C18H8S6 (P21/c): calculated and measured properties

Volume
- lab: 12.50 Å³/atom (113 K, diffraction)
- calculated, r2SCAN+rVV10: 12.32 Å³/atom